First-principles data

Formula	Space group	Case	lab value	Functional	Remark	Highest zone-center phonon frequency [cm-1]
YCrAsS	P4/nmm, no. 129	-	-	PET-OMat-S (machine-learned potential)	doubtful: it relaxed to a cell whose proportions differ from the given one's by over 8%; without LO-TO splitting	335
B2 CaCd	Pm-3m, no. 221	-	-	r²SCAN	without LO-TO splitting	147
ZnGeN2	R-3m	+0.5% biaxial strain in the (10-10) plane	unstrained ZnGeN2 (Pna21): highest zone-centre phonon 785.9 cm⁻¹ (single crystal, polarized micro-Raman)	GGA-PBEsol	without LO-TO splitting	620
Mn-Pt compound MnPt<sub>4</sub>	I4/mmm, no. 139	-	-	PET-OMat-S (machine-learned potential)	without LO-TO splitting	245
Ca2ZrSnO6	P4/mmm	-	-	MACE-MPA-0 (machine-learned potential)	without LO-TO splitting	805
Mg-Cd compound MgCd	Fd-3m, no. 227	cell parameters taken from LiCd	-	GGA-PBEsol	without LO-TO splitting	277
SnSc<sub>2</sub>Te<sub>4</sub> (tin scandium telluride)	R-3m, no. 166	-	-	r2SCAN+rVV10	without LO-TO splitting	242
MgHgS<sub>2</sub> (magnesium mercury sulfide)	P-4m2, no. 115	-3.6% biaxial (001) strain at constant perpendicular cell length	-	GGA-PBEsol	without LO-TO splitting	395
ZnSiN<sub>2</sub> (zinc silicon nitride)	P3m1, no. 156	-	-	vdW-DF-cx	without LO-TO splitting	994
SnSi3	Fmm2	+3% uniaxial strain along [001], other dimensions held	-	LDA	without LO-TO splitting	465
GeSi<sub>3</sub>O<sub>8</sub>	Cmmm, no. 65	(010) in-plane biaxial strain of -3%	-	GGA-PBE	without LO-TO splitting	949
Li<sub>2</sub>CrO<sub>4</sub> (lithium chromate)	Cmcm, no. 63	-	-	GGA-PBEsol	without LO-TO splitting	957
Pb<sub>2</sub>SSe	-	freestanding sheet, in-plane uniaxial ε = +2%, ⊥ shortest lattice translation, other dimensions kept constant	-	GGA-PBE	without LO-TO splitting	239
ScGa<sub>2</sub>AlN<sub>4</sub> (scandium gallium aluminum nitride)	P-42m, no. 111	at 12 GPa	-	GGA-PBEsol	without LO-TO splitting	736
Mg-Ag-Zn compound MgAgZn<sub>2</sub>	Fm-3m, no. 225	at 4 GPa	-	PET-MAD-S 1.6 (machine-learned potential)	without LO-TO splitting	272
Li2CO3	C2/m	-	Li2CO3 (C2/c): highest zone-centre phonon 1468 cm⁻¹ (powder, ATR infrared spectroscopy)	GGA-PBE	without LO-TO splitting	1447
Mn-Fe-Co compound MnFeCo<sub>6</sub>	P4/mmm, no. 123	-	-	PET-OMat-S (machine-learned potential)	without LO-TO splitting	278
YAlN<sub>2</sub> (yttrium aluminum nitride)	P3m1, no. 156	-	-	MACE-MPA-0 (machine-learned potential)	without LO-TO splitting	671
GeI<sub>2</sub> (germanium diiodide)	-	freestanding sheet	-	PET-OMAD-S (machine-learned potential)	without LO-TO splitting	180
GaAl3O6	R-3	-	-	GGA-PBEsol	without LO-TO splitting	716
Al<sub>4</sub>SbAs<sub>2</sub>P	P-42m, no. 111	-	-	PET-OMat-S (machine-learned potential)	without LO-TO splitting	380
SrPtSb	P-6m2	+0.75% biaxial strain in the (0001) plane	-	GGA-PBE	without LO-TO splitting	174
AgCuCo	P3m1	-	-	PET-OMat-S (machine-learned potential)	not the ground state; without LO-TO splitting	232
In4Ga3AlN8	P-4	-	-	MACE-MPA-0 (machine-learned potential)	without LO-TO splitting	679
In<sub>4</sub>PAs<sub>3</sub>	Pmm2, no. 25	(001) in-plane biaxial strain of +2.4%	-	GGA-PBE	without LO-TO splitting	281
tetragonal PbTiO3	P4mm	+1.6% uniaxial strain along [001]	unstrained PbTiO3 (tetragonal perovskite, P4mm): highest zone-centre phonon 626.8 cm⁻¹ (ceramic, 300 K, unpolarised Raman)	PET-OMat-S (machine-learned potential)	without LO-TO splitting	760
InGaAlP<sub>3</sub> (indium gallium aluminum phosphide)	Imm2, no. 44	-	-	GFN1-xTB (tight binding)	without LO-TO splitting	380
CuAlTi<sub>2</sub>O<sub>6</sub> (copper aluminum titanium oxide)	R3, no. 146	-	-	r2SCAN+D3(BJ)	without LO-TO splitting	736
cubic perovskite YAlO3	Pm-3m	-	-	GGA-PBEsol	without LO-TO splitting	795
Sc4GaN5	C2/m	-	-	PET-MAD-S 1.6 (machine-learned potential)	without LO-TO splitting	632
In<sub>3</sub>AlO<sub>6</sub> (indium aluminum oxide)	Cm, no. 8	-	-	MACE-MPA-0 (machine-learned potential)	without LO-TO splitting	671
W-Co-Ni compound W<sub>2</sub>CoNi	P4/mmm, no. 123	-	-	GGA-PBE	not the ground state; without LO-TO splitting	217